compound, space group, case, theory, remark, result, experiment
PbSe2, I4/mcm, -, r2SCAN+rVV10, -, calculated band gap 0.00 eV, -
AuReHf2, Fm-3m, -, r2SCAN+rVV10, -, net moment 0.00 μB/atom, -
Zn3Cs2O4, C2/c, -, HSE06 hybrid DFT, -, calculated band gap 3.46 eV, -
Ir2ZnSe4, C2/m, -, r2SCAN meta-GGA, -, net moment 0.00 μB/atom, -
TaLuSr2O6, C2/m, -, "r2SCAN, of the electrons alone, at long wavelengths", -, refractive index 2.029; birefringence 0.015, -
B2 NiAl, Pm-3m, -, DFT (PBEsol), -, net moment 0.00 μB/atom, -
Mg2CuO2F, R-3m, -, r2SCAN meta-GGA, -, density 3.89 g/cm³; energy above competing phases 142 meV/atom; cohesive energy 4.74 eV/atom, -
BaHfB2O6, R-3c, -, r2SCAN meta-GGA, -, hole self-trapping energy 0.73 eV; depth of the self-trapped hole's level 2.04 eV, -
GdIBrCl, P-1, -, r2SCAN+rVV10, -, energy of formation -2.10 eV/atom, -
AcRh2Ge2, I4/mmm, -, r2SCAN meta-GGA, -, volume 19.8 Å³/atom, -
Pd4P, Cmmm, (131) face, r2SCAN meta-GGA, -, work function 5.00 eV, -
Pt4BaCs, F-43m, (110) face, DFT (PBE), -, surface energy 0.63 J/m2, -
spinel Sn3N4, Fd-3m, -, HSE06 hybrid DFT, -, calculated band gap 1.71 eV, "band gap 1.6 eV (powder, soft X-ray absorption and emission spectroscopy)"
CaNaSb3O9, R-3, (0001) face, "HSE06, with the vacuum from r2SCAN", -, ionisation energy by HSE06 6.41 eV; electron affinity by HSE06 1.65 eV, -
"Si: the Si(001) surface with 2 Sn and 2 H added, structure 32de52", -, -, r2SCAN meta-GGA, -, energy from the start -0.73 eV, -
isolated Ti impurity in Y2O3 at Δμ(O) = −2 eV, -, -, "Our DFT code (r2SCAN, Freysoldt)", Fermi level 2 eV below the conduction edge, formation energy 1.04 eV, -
(CH3)2PH on a Si–Si dimer of Si(100) at −2% strain, -, -, PySCF (PBE-D3), -, binding energy of the intact molecule 1.65 eV; barrier to moving the hydrogen 0.590 eV; binding energy of the split molecule 2.55 eV; energy released on splitting 0.900 eV, -
Ir3InB4, P63/m, -, r2SCAN meta-GGA, -, volume 11.1 Å³/atom, -
BeRb2S2, Ibam, -, r2SCAN+rVV10, -, density 3.18 g/cm³; energy above competing phases 6 meV/atom; cohesive energy 3.66 eV/atom, -
La4CaN4H, I4/m, (001) face, RPBE, -, adsorption energy of H by RPBE -0.38 eV, -
Pd8NbTi, Amm2, -, r2SCAN meta-GGA, -, volume 15.0 Å³/atom, -
Hg3PCl3, P-3m1, -, HSE06 hybrid DFT, -, calculated least direct gap 2.60 eV, -
Cu4CsTeSe2, P4/nmm, -, r2SCAN meta-GGA, -, volume 22.1 Å³/atom, -
SrOsSi, P4/nmm, (001) surface, DFT (PBE), -, surface energy 0.25 J/m2, -
Sn4Cu3PtTh2, P-4m2, -, DFT (PBE), -, energy of formation -0.44 eV/atom, -
Fe2NiAs2Te4, P2_1/c, -, r2SCAN+rVV10, -, largest atomic moment 0.74 μB; magnetisation 0.00 T; lead of parallel spins over the best other order -50 meV per magnetic atom, -
AgLi3Te2, I-42d, -, r2SCAN meta-GGA, -, energy of formation -0.92 eV/atom, -
PbNaI3, P3m1, -, HSE06 hybrid DFT, -, calculated least direct gap 2.17 eV, -
alpha-ZrNCl, Pmmn, -, vdW-DF-cx, -, density 3.88 g/cm³; energy above competing phases 64 meV/atom, -
NaGeI3, R3c, -, r2SCAN+rVV10, -, energy of formation -0.73 eV/atom, -
Be12HgS13, R3, -, HSE06 hybrid DFT, -, net moment 0.00 μB/atom, -
Al2GaInPd4, P2_1, -, r2SCAN meta-GGA, -, volume 15.4 Å³/atom, -